Compound, Symmetry, Theory, Result, observed
MnCo3, #59, r2SCAN meta-GGA, largest atomic moment 3.38 μB; magnetisation 2.23 T; size of the spin polarisation at Fermi level 69 %; lead of parallel spins over the best other order 56 meV per magnetic atom, "Co0.75Mn0.25 (alloy, Fm-3m): ordered moment 0.6 μB (for Co, average moment), saturation moment per atom 0.5 μB (magnetisation)"
Li3Ni4SbO8, #12, r2SCAN+U, largest atomic moment 1.68 μB; magnetisation 0.31 T; lead of parallel spins over the best other order -49 meV per magnetic atom, -